First-principles data

crystal; symmetry; system; theory; remark; result; experiment
CoIn6; #123; -1% uniaxial strain along [100]; DFT-r2SCAN; -; "lattice constant c 8.141 Å; theoretical density 7.710 g/cm³; mean NN distance 2.812 Å; minimum first-shell coordination distance d_min of In 2.672 Å; longest In–neighbour distance in the first coordination sphere 3.413 Å; ⟨ε_⊥⟩ 0.291 %"; -
Al6MgSc; #123; -1% biaxial strain in the (001) plane; DFT-r2SCAN; doubtful: the k-mesh, or the interpolation on it, may be too coarse; "lattice constant c 4.113 Å; minimum first-shell coordination distance d_min of Mg 2.868 Å; longest Mg–neighbour distance in the first coordination sphere 2.882 Å"; -
T′-CuLa2O4; #139; +1.6% biaxial strain in the (100) plane; DFT-r2SCAN; -; "lattice constant c 12.80 Å; theoretical density 6.587 g/cm³; mean NN distance 2.208 Å; minimum first-shell coordination distance d_min of O 1.969 Å; longest O–neighbour distance in the first coordination sphere 2.388 Å; strain component in the direction normal to (100) -1.378 %"; "unstrained CuLa2O4 (Cmce): density = 7.03 g/cm³ (single crystal, annealed in N2); unstrained CuLa2O4 (K2NiF4 type, I4/mmm): a = 3.79, c = 13.19 Å (oxygen excess delta, non-superconducting)"
B3Nb2Ti2; #166; -; DFT-r2SCAN; doubtful: two programs disagree under PBEsol; lattice constant c 30.01 Å; -
Ge2LaTa2; #139; -0.75% biaxial strain in the (100) plane; DFT-r2SCAN; -; "lattice constant c 12.13 Å; theoretical density 10.43 g/cm³; mean NN distance 2.755 Å; minimum first-shell coordination distance d_min of La 3.192 Å; longest La–neighbour distance in the first coordination sphere 3.192 Å; strain component in the direction normal to (100) 0.924 %"; -
tetragonal WO3; P4/ncc; +2.4% uniaxial strain along [100]; DFT-PBEsol; -; "lattice constant c 7.795 Å; theoretical density 6.859 g/cm³; mean NN distance 1.843 Å; minimum first-shell coordination distance d_min of W 1.778 Å; longest W–neighbour distance in the first coordination sphere 2.120 Å; ⟨ε_⊥⟩ -0.826 %"; "unstrained WO3 (P21/c): density = 7.16 g/cm³ (specific gravity); unstrained WO3 (P4/ncc): a = 5.288, c = 7.863 Å (diffraction)"
LiZn2GaS4; I-42m; -0.8% biaxial strain in the (100) plane; DFT-HSE06; -; "lattice constant c 10.53 Å; theoretical density 3.526 g/cm³; mean NN distance 2.311 Å; minimum first-shell coordination distance d_min of S 2.279 Å; longest S–neighbour distance in the first coordination sphere 2.395 Å; strain component in the direction normal to (100) 0.858 %"; -
B2GeHgO6; #148; -1.5% biaxial strain in the (11-20) plane; DFT-r2SCAN; -; "lattice constant c 15.31 Å; theoretical density 6.553 g/cm³; mean NN distance 1.520 Å; minimum first-shell coordination distance d_min of O 1.371 Å; longest O–neighbour distance in the first coordination sphere 1.377 Å; strain component in the direction normal to (11-20) 1.138 %"; -
LiH3N3C3O3Cl; R3m; -; DFT-PBEsol; doubtful; lattice constant c 9.572 Å; a = 7.708, c = 9.448 Å (298 K, diffraction)
scheelite-type LuO4V; -; +0.8% uniaxial strain along [100]; DFT-r2SCAN; -; "lattice constant c 10.98 Å; theoretical density 7.029 g/cm³; mean NN distance 1.826 Å; minimum first-shell coordination distance d_min of O 1.727 Å; longest O–neighbour distance in the first coordination sphere 1.732 Å; ⟨ε_⊥⟩ -0.278 %"; unstrained LuO4V (zircon type, I41/amd): density = 6.23 g/cm³
2H-AlCuO2; -; +1% biaxial strain in the (10-10) plane; DFT-HSE06; -; "lattice constant c 11.42 Å; theoretical density 5.019 g/cm³; mean NN distance 1.890 Å; minimum first-shell coordination distance d_min of Al 1.905 Å; longest Al–neighbour distance in the first coordination sphere 1.922 Å; strain component in the direction normal to (10-10) -0.492 %"; "unstrained AlCuO2 (P63/mmc): a = 2.863, c = 11.314 Å; unstrained AlCuO2 (rhombohedral, R-3m): density = 5.104 g/cm³ (X-ray)"
C2H6Hg; P21/c; -; HSE06+D3; doubtful: two programs disagree under rVV10; lattice constant c 7.827 Å; -
AgPt5; #123; -0.8% biaxial strain in the (100) plane; DFT-r2SCAN; -; "lattice constant c 11.99 Å; theoretical density 19.38 g/cm³; mean NN distance 2.758 Å; minimum first-shell coordination distance d_min of Pt 2.758 Å; longest Pt–neighbour distance in the first coordination sphere 2.870 Å; strain component in the direction normal to (100) 0.921 %"; -
tetragonal zircon BiO4V; #141; -0.8% biaxial strain in the (100) plane; DFT-HSE06; -; "lattice constant c 6.368 Å; theoretical density 6.335 g/cm³; mean NN distance 1.813 Å; minimum first-shell coordination distance d_min of V 1.701 Å; longest V–neighbour distance in the first coordination sphere 1.702 Å; strain component in the direction normal to (100) 0.571 %"; "unstrained BiO4V (dreyerite, I41/amd): density = 6.25 g/cm³ (X-ray); unstrained BiO4V (dreyerite, zircon type, I41/amd): a = 7.303, c = 6.458 Å"
Pt4Ti3; #139; -; DFT-r2SCAN; doubtful: two programs disagree under PBEsol; lattice constant c 19.91 Å; -
VPO5; P4/nmm; started as P4/n; DFT-r2SCAN; doubtful: two programs disagree under PBEsol; lattice constant c 4.229 Å; -
Fr2LiNaSe2; #115; +1.5% uniaxial strain along [100]; DFT-HSE06; -; "lattice constant c 8.161 Å; theoretical density 5.304 g/cm³; mean NN distance 3.129 Å; minimum first-shell coordination distance d_min of Na 2.846 Å; longest Na–neighbour distance in the first coordination sphere 2.870 Å; ⟨ε_⊥⟩ -0.474 %"; -
Zr4GaSiC2; P-6m2; -1.2% biaxial strain in the (10-10) plane; DFT-r2SCAN; -; "lattice constant c 13.65 Å; theoretical density 6.182 g/cm³; mean NN distance 2.437 Å; minimum first-shell coordination distance d_min of Zr 2.286 Å; longest Zr–neighbour distance in the first coordination sphere 2.325 Å; strain component in the direction normal to (10-10) 0.758 %"; -
Tl3TeO3F3; R3; -; DFT-r2SCAN; -; "lattice constant c 17.55 Å; theoretical density 7.338 g/cm³; mean NN distance 2.163 Å"; -
Se8VW3; #187; +0.8% biaxial strain in the (10-10) plane; rev-vdW-DF2; -; "lattice constant c 26.25 Å; theoretical density 8.181 g/cm³; mean NN distance 2.531 Å; minimum first-shell coordination distance d_min of V 2.489 Å; longest V–neighbour distance in the first coordination sphere 2.496 Å; strain component in the direction normal to (10-10) -0.253 %"; -
Al2C2Cr3Mo; #156; +0.5% biaxial strain in the (10-10) plane; DFT-r2SCAN; -; "lattice constant c 12.93 Å; theoretical density 5.910 g/cm³; mean NN distance 2.151 Å; minimum first-shell coordination distance d_min of Mo 2.105 Å; longest Mo–neighbour distance in the first coordination sphere 2.110 Å; strain component in the direction normal to (10-10) -0.275 %"; -
SrIr2Si2; I4/mmm; -3% uniaxial strain along [100]; DFT-r2SCAN; -; "lattice constant c 10.58 Å; theoretical density 9.907 g/cm³; mean NN distance 2.536 Å; minimum first-shell coordination distance d_min of Ir 2.364 Å; longest Ir–neighbour distance in the first coordination sphere 2.414 Å; ⟨ε_⊥⟩ 0.984 %"; -
Sb2SnTe4; #166; +1.5% uniaxial strain along [1-100]; r2SCAN+rVV10; -; "lattice constant c 41.80 Å; theoretical density 6.304 g/cm³; mean NN distance 3.064 Å; minimum first-shell coordination distance d_min of Sb 3.008 Å; longest Sb–neighbour distance in the first coordination sphere 3.195 Å; ⟨ε_⊥⟩ -0.490 %"; "unstrained Sb2SnTe4 (rhombohedral septuple-layer, R-3m): c = 41.629 Å (hexagonal setting, powder XRD); unstrained Sb2SnTe4 (trigonal, R-3m): density = 6.493 g/cm³ (calculated from lattice parameters)"
Ba2LaO6Ru; #148; -0.8% uniaxial strain along [1-100]; DFT-HSE06; -; "lattice constant c 14.72 Å; theoretical density 6.540 g/cm³; mean NN distance 2.149 Å; minimum first-shell coordination distance d_min of O 1.950 Å; longest O–neighbour distance in the first coordination sphere 1.950 Å; ⟨ε_⊥⟩ 0.377 %"; -
Se6Sn2Zr; #164; -; r2SCAN+D3(BJ); doubtful: two programs disagree under rev-vdW-DF2; lattice constant c 18.60 Å; -
CoNi6Si7; #123; -1.5% biaxial strain in the (100) plane; DFT-r2SCAN; -; "lattice constant c 19.47 Å; theoretical density 6.649 g/cm³; mean NN distance 2.402 Å; minimum first-shell coordination distance d_min of Ni 2.394 Å; longest Ni–neighbour distance in the first coordination sphere 2.440 Å; strain component in the direction normal to (100) 2.919 %"; -
HfZrB4; P6/mmm; -3% biaxial strain in the (10-10) plane; DFT-r2SCAN; -; "lattice constant c 6.822 Å; theoretical density 9.039 g/cm³; mean NN distance 2.009 Å; minimum first-shell coordination distance d_min of B 1.779 Å; longest B–neighbour distance in the first coordination sphere 1.847 Å; strain component in the direction normal to (10-10) 1.014 %"; -
AuBi; Pmma; -; rev-vdW-DF2; doubtful; lattice constant c 7.864 Å; -
Nb9AsO25; P4/n; +3% uniaxial strain along [110]; DFT-HSE06; -; "lattice constant c 3.781 Å; theoretical density 4.563 g/cm³; mean NN distance 1.822 Å; minimum first-shell coordination distance d_min of Nb 1.763 Å; longest Nb–neighbour distance in the first coordination sphere 2.419 Å; ⟨ε_⊥⟩ -0.681 %"; -
Al3BGaP5; #160; -0.5% biaxial strain in the (10-10) plane; DFT-r2SCAN; -; "lattice constant c 46.06 Å; theoretical density 2.821 g/cm³; mean NN distance 2.240 Å; minimum first-shell coordination distance d_min of B 1.966 Å; longest B–neighbour distance in the first coordination sphere 1.966 Å; strain component in the direction normal to (10-10) 0.333 %"; -
Fe3Sn; P63/mmc; +1% biaxial strain in the (10-10) plane; DFT-PBEsol; -; "lattice constant c 4.296 Å; theoretical density 8.919 g/cm³; mean NN distance 2.493 Å; minimum first-shell coordination distance d_min of Fe 2.435 Å; longest Fe–neighbour distance in the first coordination sphere 2.954 Å; strain component in the direction normal to (10-10) -0.943 %"; unstrained Fe3Sn (Ni3Sn type (D0_19), P63/mmc): a = 5.458, c = 4.361 Å (X-ray diffraction)
Co2CuAl3; P4/mmm; +0.75% biaxial strain in the (100) plane; DFT-r2SCAN; -; "lattice constant c 8.927 Å; theoretical density 6.107 g/cm³; mean NN distance 2.471 Å; minimum first-shell coordination distance d_min of Co 2.448 Å; longest Co–neighbour distance in the first coordination sphere 2.464 Å; strain component in the direction normal to (100) -0.599 %"; -